Compound, Symmetry, System, Functional, Remark, Result, measured
cubic ScRh3C, No. 221, -, r2SCAN meta-GGA, -, mean atomic volume 13.5 Å³/atom, -
Ag3Au5, I4/mmm, +2% biaxial strain in the (110) plane, DFT (PBE), -, mean atomic volume 17.9 Å³/atom, -
rhombohedral TiSi5N8, No. 166, -, GFN1-xTB (tight binding), -, mean atomic volume 8.9 Å³/atom, -
wurtzite indium antimonide, -, -, PET-OMat-S (machine-learned potential), without LO-TO splitting, highest optical phonon frequency at Γ 163 1/cm, "InSb (zinc blende, F-43m): highest zone-centre phonon 180 cm⁻¹ (Raman spectroscopy)"